Crystal, Symmetry, Case, Method, Remark, Maximum zone-center phonon frequency (no LO-TO splitting) [1/cm], experimental value
hexagonal Al1 Au2 Ca1, P6_3/mmc, -, HSE06, without LO-TO splitting, 261, -
cubic Au3 Rh1, Pm-3m, -, PET-OMat-S (machine-learned potential), without LO-TO splitting, 163, -
tetragonal Ga2 Zn1 Zr1, P4/mmm, -, r²SCAN, without LO-TO splitting, 242, -
CoPbF6, R-3, -, r²SCAN, without LO-TO splitting, 461, -
W2RuNi, Pmm2, -, PBEsol, without LO-TO splitting, 238, -
tetragonal Co1 Ni1 Pt4, P4/mmm, uniaxially strained by +2.25% along [100], MACE-MPA-0 (machine-learned potential), without LO-TO splitting, 226, -
monoclinic Mo2 Pt1 S6, C2/m, with the lattice vectors of Sn2PtS6, r2SCAN+rVV10, without LO-TO splitting, 397, -
Pt2AuMg3, P4/mmm, at 3 GPa, CHGNet 0.3.0 (machine-learned potential), doubtful: it relaxed to a cell whose proportions differ from the given one's by over 8%; without LO-TO splitting, 218, -
Ti4CO, P2/m, on the lattice of Zr4CO, PBEsol, without LO-TO splitting, 584, -
cubic Ga1 Li3, Fm-3m, pressurized to 3 GPa, PET-OMAD-S (machine-learned potential), without LO-TO splitting, 418, -
hexagonal Au1 Si1 Y1, P-6m2, -, PBEsol, without LO-TO splitting, 322, -
4H-ZnS, P63mc, "+2% uniaxial strain along [11-20], other dimensions held", r²SCAN, without LO-TO splitting, 334, unstrained ZnS (F-43m): highest zone-centre phonon = 276.9 cm⁻¹ (inelastic neutron scattering at room temperature)
LiLa2NbO6, P21/c, +1.5% shear strain between [001] and [010], PBEsol, without LO-TO splitting, 706, -
tetragonal Au1 Pd2 Pt1, P4/mmm, -, N12, without LO-TO splitting, 195, -
MgNb2B6, P6/mmm, -, HSEsol, without LO-TO splitting, 907, -
Sb2O2Se, I4/mmm, -, LDA, without LO-TO splitting, 429, -